Calculated properties

## (11-20)-oriented HfAlN2F surface (P-6m2, No. 187), film 10.0 angstroms in thickness
optB88-vdW results
ionization potential: 4.55 eV

## Hf5Zr3Si8 (C2)
PET-OMat-S (machine-learned potential) results
formation energy: -0.86 eV/atom

## (001)-oriented FeB-type TiSi surface (Pnma, No. 62), film 5.0 angstroms in thickness
PBE+D2 results
density of states within about 0.2 eV of the Fermi level: 1.248 states/eV per atom

## (110)-oriented Sn4Cu surface (Ccce, No. 68), film 5.7 angstroms in thickness
DFT-PBEsol results
work function: 4.24 eV

## CoSi2, film with its surfaces parallel to the (111) planes, roughly 9 angstroms thick
DFT-PBEsol results
work function: 5.22 eV

## (11-20)-oriented Cd5S2SeTe2 surface (R3m, No. 160), film 4.3 angstroms in thickness
DFT-PBEsol results
surface energy: 0.24 J/m2

## Ni2MnPt2CoFe2 (C2/m, No. 12)
MACE-MPA-0 (machine-learned potential) results
bulk modulus: 193 GPa

## Zn4Li4As3P (P-43m, No. 215), Vac_Zn^{0}, 24-atom cell, chemical potentials of the pure elements
DFT-PBEsol results
formation energy: 1.98 eV

## (11-20)-oriented wurtzite AlP surface, film 9.7 angstroms in thickness
HSE06@PBE results
electron affinity: 3.56 eV

## Al12W2NbTi (Fmmm, No. 69), Ga_Al (next to 8 Al, 1 Nb, 1 Ti and 2 W), substitution level 1/24
DFT (LDA) results
density of states within about 0.4 eV of the Fermi level: 0.327 states/eV per atom

## NiPtGeSi (Pmm2, No. 25)
DFT-PBE results
density of states within about 0.2 eV of the Fermi level: 0.228 states/eV per atom
mean Fermi velocity: 6.517 10⁵ m/s

## diamond cubic Si (Fd-3m), (111) surface, 6.3 Å film, hydrogen-capped
DFT (LDA) results
electron affinity: 3.72 eV

## CsRbLiInCl6 (F-43m)
DFT-PBEsol results
mean electronic relative permittivity: 3.148
long-wavelength refractive index (mean over directions): 1.774
birefringence (extraordinary less ordinary index): 0.000

## chalcopyrite AlCuSe2
DFT-r2SCAN results
calculated band gap: 1.51 eV
experiment: band gap 2.65 eV

## IrRh2Al3 (Cmmm), neutral C interstitial, 24-atom cell
DFT (LDA) results
largest shift of a host atom: 0.356 Å

## Sn4Pb6SeS3Te6 (C2, No. 5)
DFT-PBEsol results
formation energy: -0.38 eV/atom